{"compound": "LiCu2VSeS3", "space_group": "Cm", "method": "HLE16", "remark": "doubtful", "hole effective mass (harmonic mean over directions) [m_e]": 1.097}
{"compound": "AuLi3", "space_group": "Pm-3m", "method": "MACE-MPA-0 (machine-learned potential)", "remark": "without LO-TO splitting", "highest Γ-point phonon frequency [cm-1]": 373}
{"compound": "Ga3Al3B2P8", "space_group": "R3m", "method": "PBEsol", "remark": "doubtful", "low-frequency dielectric constant": 11}
{"compound": "Ag2H6N2IBr", "space_group": "Pm", "method": "TM", "CBM effective mass [m_e]": 0.34}
{"compound": "titanium arsenide", "space_group": "P63/mmc, no. 194", "system": "at a pressure of 7.5 GPa", "method": "PBEsol", "D(E) averaged from about 0.2 eV below to about 0.2 eV above EF [states/eV per atom]": 0.378}
{"compound": "Na4SrAs2", "space_group": "R-3m, no. 166", "method": "PBEsol", "calculated band gap [eV]": 0.4}
{"compound": "3R-TaSe2", "space_group": "R3m", "system": "+1.5% shear strain between [1-100] and [11-20]", "method": "rev-vdW-DF2", "calculated band gap [eV]": 0.0, "measured": "unstrained TaSe2 (R3m): band gap = 0 eV (a metal, no gap)"}
{"compound": "MgTa2C", "space_group": "R-3m, no. 166", "method": "PBEsol", "bulk modulus B0 [GPa]": 147}
{"compound": "LaCo2SiGe", "space_group": "I4mm", "method": "r2SCAN", "D(E) averaged from about 0.4 eV below to about 0.4 eV above EF [states/eV per atom]": 0.709, "highest phonon frequency at q = 0 for the cell used in the calculation [cm-1]": 379.9, "energy relative to the composition-weighted average of LaCo2Ge2 and LaCo2Si2 in their I4/mmm forms [meV per atom]": -2.225}
{"compound": "NaAlS2", "space_group": "I-4m2, no. 119", "method": "DSH", "calculated band gap [eV]": 4.3}
{"compound": "AgCu4In", "space_group": "F-43m, no. 216", "method": "HSE06", "remark": "doubtful: it includes the strain energy of another functional's geometry", "ΔEf [eV atom⁻¹]": 0.0}
{"compound": "Sb4Se3", "space_group": "Pnma, no. 62", "system": "at a pressure of 1 GPa", "method": "HSE06+D3(BJ)", "calculated minimum direct energy gap [eV]": 1.586}
{"compound": "Cu3Ga", "space_group": "Fm-3m", "method": "PBEsol", "volume [Å³ per atom]": 12}
{"compound": "hafnium molybdate", "space_group": "P-3m1, no. 164", "system": "under biaxial strain of -2.4% in the (0001) plane", "method": "rVV10", "volume [Å³ per atom]": 16}
{"compound": "Cd2Si2P3Sb", "space_group": "C2, no. 5", "method": "r2SCAN+rVV10", "remark": "doubtful: it includes the strain energy of another functional's geometry", "ΔEf [eV atom⁻¹]": -0.2}
{"compound": "In3Al3Sb2As4", "space_group": "P3m1, no. 156", "system": "at a pressure of 1 GPa", "method": "PET-OMAD-S+D3(BJ) (machine-learned potential)", "lowest zone-center optical phonon frequency (negative if imaginary) [cm-1]": 27.23}